{"formula": "KNbS2", "sg": "P63/mmc", "xc": "PET-MAD-S 1.6 (machine-learned potential)", "atomic volume [A^3/atom]": 20.2, "experimental value": "volume = 19.65 Å³/atom (diffraction)"}
{"formula": "tetragonal barium aluminum tantalate (Ba2AlTaO6)", "sg": "P4/mmm", "xc": "PBE", "remark": "doubtful", "CBM effective mass [mₑ]": 0.43}
{"formula": "SrMnO3", "sg": "P63/mmc", "case": "spins alternating (0001) planes", "xc": "PBE", "maximum site-projected spin moment [Bohr magnetons]": 2.229, "energy referenced to the solution from a ferromagnetic initial guess [meV per Mn atom]": -233.8, "experimental value": "SrMnO3 (cubic perovskite, Pm-3m): ordered moment = 2.6 μB (for Mn)"}
{"formula": "monoclinic V3MoSe8", "sg": "C2/m", "xc": "PBEsol", "a [Å]": 10.84, "b lattice parameter [Å]": 6.575, "c lattice constant [Å]": 6.229, "crystal density [g/cm3]": 6.588, "avg. NN distance r_NN [Å]": 2.462, "β (conventional cell) [deg]": 90.21}
{"formula": "β-elemental tin", "case": "-0.5% (110) biaxial strain", "xc": "PBEsol", "atomic volume [A^3/atom]": 26.7, "experimental value": "unstrained Sn (I41/amd): volume = 27.05 Å³/atom (diffraction)"}
{"formula": "tetragonal NbTaCs2O6", "sg": "P4/mmm", "xc": "r2SCAN", "CBM effective mass [mₑ]": 0.45}
{"formula": "rhombohedral Pb2SSe", "sg": "R-3m", "case": "starting from the monoclinic Cm structure", "xc": "SevenNet-l3i5 (machine-learned potential)", "atomic volume [A^3/atom]": 28.6}
{"formula": "vanadium(IV) sulfide (VS2)", "case": "free-standing 2D crystal", "xc": "RPBE", "valence band maximum below the vacuum level [eV]": 5.87}
{"formula": "tetragonal SnHgAg2Se4", "sg": "I-42m", "xc": "MACE-MPA-0 (machine-learned potential)", "single-crystal elastic constant C44 [GPa]": 16.40, "ν (Hill average)": 0.377, "aggregate compressional wave velocity V_P [km/s]": 3.013, "polycrystalline transverse sound velocity [km/s]": 1.338, "Debye characteristic temperature from elastic data [K]": 145.8}
{"formula": "cubic CoEr4Si12", "sg": "Im-3m", "xc": "PBE", "atomic volume [A^3/atom]": 16.4}
{"formula": "HfSnO4", "sg": "R-3m", "xc": "LDA+U", "CBM effective mass [mₑ]": 0.36}
{"formula": "hexagonal gadolinium sesquioxide", "case": "uniaxially strained by -4.5% along [1-100], zero transverse strain", "xc": "SevenNet-0 (machine-learned potential)", "ΔE vs. the undeformed cell [meV per atom]": 21.18, "applied uniaxial stress (σ > 0 for tension) [GPa]": -10.76}
{"formula": "tetragonal VMoN2", "sg": "P4/mmm", "xc": "PBEsol", "remark": "doubtful", "DOS within ~0.2 eV of E_F [states/eV per atom]": 0.755}
{"formula": "cubic CdMg3F8", "sg": "Pm-3m", "xc": "PBE+D3", "computed energy band gap [eV]": 4.57}
{"formula": "hexagonal Nb2Ba4O9", "sg": "P63/m", "case": "+0.8% (0001) biaxial strain", "xc": "PBEsol", "ΔE vs. the undeformed cell [meV per atom]": 0.882, "mean in-plane stress σ_∥ (positive = tensile) [GPa]": 1.146}
{"formula": "trigonal Ir3Ru4", "sg": "P3m1", "case": "[11-20] axis strained uniaxially by +1.5%", "xc": "PBEsol", "atomic volume [A^3/atom]": 13.8}
{"formula": "wurtzite beryllium telluride", "sg": "P63mc", "case": "[11-20] axis strained uniaxially by +0.75%", "xc": "PBEsol", "softest optical mode frequency at q = 0 (negative if unstable) [cm⁻¹]": 65.32, "average ε_∞": 7.483, "experimental value": "unstrained BeTe (zinc blende, F-43m): electronic permittivity = 7 (298 K, infrared reflection)"}
{"formula": "rhombohedral Fe2LuO4", "sg": "R-3m", "case": "ferromagnetic order", "xc": "PBE", "total magnetic moment per atom [μB per atom]": 1.29, "experimental value": "Fe2LuO4 (R-3m): net moment = 0.414 μB/atom (a saturated moment, from the magnetisation)"}
{"formula": "HgCdSeTe", "sg": "Pmm2", "xc": "LDA", "atomic volume [A^3/atom]": 30.7}
{"formula": "cubic InAgAuPd", "sg": "F-43m", "case": "+1.5% (111) biaxial strain", "xc": "MACE-MPA-0 (machine-learned potential)", "atomic volume [A^3/atom]": 18.4}
{"formula": "rocksalt yttrium(III) nitride", "sg": "Fm-3m", "xc": "RPBE", "atomic volume [A^3/atom]": 15.1, "experimental value": "volume = 14.50 Å³/atom (diffraction)"}
{"formula": "Ca2Mn2N", "sg": "P4/mmm", "case": "+1% biaxial strain in the (001) plane", "xc": "PBE", "total magnetic moment per atom [μB per atom]": 0.00}
{"formula": "2H-gold", "xc": "LAK", "DOS within ~0.2 eV of E_F [states/eV per atom]": 0.275, "average v_F [10⁵ m/s]": 14.69, "total energy with respect to the face-centered cubic phase [meV per atom]": 3.18}
{"formula": "1T-palladium diselenide", "xc": "LDA", "atomic volume [A^3/atom]": 18.8, "experimental value": "PdSe2 (Pbca): volume = 21.20 Å³/atom (diffraction)"}